First-principles data

According to r2SCAN meta-GGA, Pb3Ge2Se2Te3 (Imm2) (remark: without LO-TO splitting) has an ω_max(Γ) of 170 cm⁻¹.
At the r2SCAN+rVV10 level, Be2HgZnTe4 (Pmm2) shows a ΔE_f of -0.36 eV/atom.
At the LAK level, CrF3 (R-3c) (remark: doubtful: it includes the strain energy of another functional's geometry) shows a ΔE_f of -3.22 eV/atom. Experiment gives it a formation enthalpy of -1112 kJ/mol (298 K).
According to HSE06 hybrid DFT, HfAuGa (F-43m) has a cell volume per atom of 20.0 Å³ per atom.
According to DFT (PBEsol), Ni6SiAs (P4/mmm) has a second-order elastic constant C44 of 108.5 GPa, a Voigt-Reuss-Hill Poisson ratio ν_VRH of 0.312, a longitudinal acoustic velocity (polycrystalline average) of 6.333 km/s, a speed of sound (shear waves, polycrystal) of 3.308 km/s and an elastic-constant Debye temperature T_D of 499.8 K.
According to AM05, half-Heusler VRuSb has a cell volume per atom of 17.7 Å³ per atom.
According to PET-OMAD-S (machine-learned potential), YSi2 (Fddd) has a cell volume per atom of 18.7 Å³ per atom. In the lab, YSi2 (P6/mmm) shows a volume of 17.71 Å³/atom (diffraction).
According to DFT-LDA, La2Ge2S (R-3m) has a ΔE_f of -1.36 eV/atom.